Calculated properties

Q: What does r2SCAN meta-GGA give for Ru2IrSi3 (#123)?
A: The cell length a is 2.956 angstrom, the unit-cell edge length c is 8.696 angstrom, the ρ_calc is 10.46 g/cm³ and the average nearest-neighbor distance ⟨dNN⟩ is 2.532 angstrom.

Task: estimate the r2SCAN meta-GGA result for GeC (germanium carbide) (#166) ((10-10) plane strained biaxially by +1.5%).
Answer: cell length a 3.231 angstrom, unit-cell edge length c 16.64 angstrom, ρ_calc 5.551 g/cm³, average nearest-neighbor distance ⟨dNN⟩ 1.793 angstrom, shortest Ge nearest-neighbour distance 2.002 angstrom and d_max from Ge to its first coordination shell 2.016 angstrom

Q: What does r2SCAN meta-GGA give for RbBeCl3 (#36)?
A: The cell length a is 6.925 angstrom, the unit-cell edge length c is 5.759 angstrom, the ρ_calc is 2.462 g/cm³, the average nearest-neighbor distance ⟨dNN⟩ is 2.276 angstrom and the mean nearest-neighbour (NN) separation for chlorine is 2.011 angstrom.

Q: What does r2SCAN meta-GGA give for Hg7Se6Te (#160)?
A: The cell length a is 4.412 angstrom, the unit-cell edge length c is 75.67 angstrom, the ρ_calc is 7.830 g/cm³, the average nearest-neighbor distance ⟨dNN⟩ is 2.685 angstrom, the shortest Hg nearest-neighbour distance is 2.650 angstrom and the d_max from Hg to its first coordination shell is 2.841 angstrom.

Q: What does r2SCAN meta-GGA give for Hf2CrMn3 (#166) (under uniaxial strain of -0.75% in the [1-100] direction) (remark: doubtful)?
A: The cell length a is 5.161 angstrom, the unit-cell edge length c is 11.99 angstrom, the ρ_calc is 10.29 g/cm³, the average nearest-neighbor distance ⟨dNN⟩ is 2.633 angstrom, the shortest Hf nearest-neighbour distance is 2.912 angstrom and the d_max from Hf to its first coordination shell is 3.158 angstrom.

Q: What does r2SCAN meta-GGA give for Cd2Zr3O8 (#12) (under uniaxial strain of -1.6% in the [001] direction)?
A: The cell length a is 10.74 angstrom, the unit-cell edge length b is 6.476 angstrom, the unit-cell edge length c is 5.447 angstrom, the ρ_calc is 5.678 g/cm³, the average nearest-neighbor distance ⟨dNN⟩ is 2.097 angstrom and the shortest O nearest-neighbour distance is 2.052 angstrom.

Q: What does DFT (PBEsol) give for AlBN2 (P3m1)?
A: The cell length a is 2.851 angstrom, the unit-cell edge length c is 4.669 angstrom, the ρ_calc is 3.324 g/cm³, the average nearest-neighbor distance ⟨dNN⟩ is 1.641 angstrom, the shortest B nearest-neighbour distance is 1.518 angstrom and the d_max from B to its first coordination shell is 1.518 angstrom.

Task: estimate the DFT (PBEsol) result for Al2In2PAs3 (#12) ((001) plane strained biaxially by +2.4%).
Answer: cell length a 13.11 angstrom, unit-cell edge length b 3.897 angstrom, unit-cell edge length c 6.449 angstrom, ρ_calc 5.512 g/cm³, average nearest-neighbor distance ⟨dNN⟩ 2.646 angstrom and shortest As nearest-neighbour distance 2.677 angstrom

Q: What does r2SCAN meta-GGA give for ZrPtGa2 (#63)?
A: The cell length a is 4.244 angstrom, the unit-cell edge length b is 9.875 angstrom, the unit-cell edge length c is 6.413 angstrom, the ρ_calc is 10.52 g/cm³, the average nearest-neighbor distance ⟨dNN⟩ is 2.612 angstrom and the mean interatomic distance between zirconium and its 17 nearest neighbouring atoms is 3.153 angstrom.

Task: estimate the r2SCAN meta-GGA result for AlNbO4 (aluminum orthoniobate) (#119).
Answer: cell length a 3.803 angstrom, unit-cell edge length c 9.462 angstrom, ρ_calc 4.463 g/cm³, average nearest-neighbor distance ⟨dNN⟩ 1.924 angstrom, shortest Al nearest-neighbour distance 1.905 angstrom and d_max from Al to its first coordination shell 1.937 angstrom

Q: What does HSE06 hybrid DFT give for CdZn3Se4 (#115)?
A: The cell length a is 4.096 angstrom, the unit-cell edge length c is 11.69 angstrom, the ρ_calc is 5.285 g/cm³, the average nearest-neighbor distance ⟨dNN⟩ is 2.497 angstrom, the shortest Se nearest-neighbour distance is 2.476 angstrom and the d_max from Se to its first coordination shell is 2.635 angstrom.

Task: estimate the r2SCAN meta-GGA result for Al3BP3As (#25) ((001) plane strained biaxially by -1%).
Answer: cell length a 3.671 angstrom, unit-cell edge length b 7.439 angstrom, unit-cell edge length c 5.379 angstrom, ρ_calc 2.935 g/cm³, average nearest-neighbor distance ⟨dNN⟩ 2.202 angstrom and shortest B nearest-neighbour distance 2.009 angstrom

Task: estimate the r2SCAN meta-GGA result for Pt7In (#225).
Answer: cell length a 7.952 angstrom, ρ_calc 19.56 g/cm³ and average nearest-neighbor distance ⟨dNN⟩ 2.811 angstrom

Q: What does r2SCAN meta-GGA give for FrAu2CuSe2 (#12) (under uniaxial strain of -2% in the [010] direction)?
A: The cell length a is 9.303 angstrom, the unit-cell edge length b is 6.426 angstrom, the unit-cell edge length c is 6.499 angstrom, the ρ_calc is 7.193 g/cm³, the average nearest-neighbor distance ⟨dNN⟩ is 2.586 angstrom and the shortest Fr nearest-neighbour distance is 3.723 angstrom.

Task: estimate the r2SCAN meta-GGA result for LiMgBi (#186).
Answer: cell length a 4.755 angstrom, unit-cell edge length c 7.895 angstrom, ρ_calc 5.161 g/cm³ and average nearest-neighbor distance ⟨dNN⟩ 2.902 angstrom

Q: What does r2SCAN meta-GGA give for SrMg2PtSn (#42)?
A: The cell length a is 6.486 angstrom, the unit-cell edge length b is 6.488 angstrom, the unit-cell edge length c is 11.76 angstrom, the ρ_calc is 6.039 g/cm³, the average nearest-neighbor distance ⟨dNN⟩ is 2.823 angstrom and the mean interatomic distance between tin and its 5 nearest neighbouring atoms is 2.878 angstrom.

Q: What does r2SCAN meta-GGA give for SrCo3Ga2 (P6/mmm)?
A: The cell length a is 5.451 angstrom, the unit-cell edge length c is 3.778 angstrom, the ρ_calc is 6.899 g/cm³, the average nearest-neighbor distance ⟨dNN⟩ is 2.573 angstrom and the mean interatomic distance between gallium and its 6 nearest neighbouring atoms is 2.458 angstrom.

Q: What does r2SCAN meta-GGA give for RuIr5 (Cmmm)?
A: The cell length a is 3.832 angstrom, the unit-cell edge length b is 11.50 angstrom, the unit-cell edge length c is 3.833 angstrom, the ρ_calc is 20.88 g/cm³ and the average nearest-neighbor distance ⟨dNN⟩ is 2.696 angstrom.

Measurements on Li4NCl (R-3m) find a = 3.661, c = 19.743 Å (powder X-ray diffraction).
Q: What does DFT (PBEsol) give for Li4NCl (R-3m)?
A: The cell length a is 3.612 angstrom, the unit-cell edge length c is 19.63 angstrom, the ρ_calc is 1.735 g/cm³, the average nearest-neighbor distance ⟨dNN⟩ is 2.066 angstrom, the shortest N nearest-neighbour distance is 1.902 angstrom and the d_max from N to its first coordination shell is 2.098 angstrom.

Task: estimate the r2SCAN meta-GGA result for HfAgSi (#187).
Answer: cell length a 4.329 angstrom, unit-cell edge length c 3.148 angstrom, ρ_calc 10.22 g/cm³ and average nearest-neighbor distance ⟨dNN⟩ 2.651 angstrom

When Sc2CCl2 (R-3m) is measured, a = 3.435, c = 26.604 Å (3R).
Q: What does r2SCAN+D3(BJ) give for Sc2CCl2 (#166)?
A: The cell length a is 3.424 angstrom, the unit-cell edge length c is 26.48 angstrom, the ρ_calc is 3.203 g/cm³, the average nearest-neighbor distance ⟨dNN⟩ is 2.428 angstrom and the mean interatomic distance between scandium and its 6 nearest neighbouring atoms is 2.453 angstrom.

Task: estimate the r2SCAN meta-GGA result for CsLi2BiBr6 (#148).
Answer: cell length a 7.014 angstrom, unit-cell edge length c 26.30 angstrom, ρ_calc 3.714 g/cm³ and average nearest-neighbor distance ⟨dNN⟩ 2.845 angstrom

Task: estimate the r2SCAN meta-GGA result for Ba3SrNb2O9 (P-3m1) (+3% uniaxial strain along [11-20]).
Answer: cell length a 5.980 angstrom, unit-cell edge length c 7.526 angstrom, ρ_calc 5.809 g/cm³, average nearest-neighbor distance ⟨dNN⟩ 2.171 angstrom, shortest Sr nearest-neighbour distance 2.374 angstrom and d_max from Sr to its first coordination shell 2.407 angstrom

Q: What does r2SCAN meta-GGA give for CrMn2Ni (#225)?
A: The cell length a is 6.073 angstrom, the ρ_calc is 6.542 g/cm³ and the average nearest-neighbor distance ⟨dNN⟩ is 2.629 angstrom.